Computed values

## KNbTe2 (space group No. 194)
HSE06 hybrid DFT results
calculated direct band gap: 0.97 eV
calculated E_g (with SOC): 0.83 eV

## Gd2O3 (space group No. 61)
HSE06 hybrid DFT results
calculated direct band gap: 5.34 eV
density ρ: 8.21 g/cm^3
ΔE vs. competing phases: 120 meV per atom
expt.: Gd2O3 (C2/m): optical gap 5.1 eV (roughly, at an unstated temperature, by electron energy-loss spectroscopy, on a thinned polycrystal); Gd2O3 (Ia-3): density 7630 kg/m³, or 7.63 g/cm³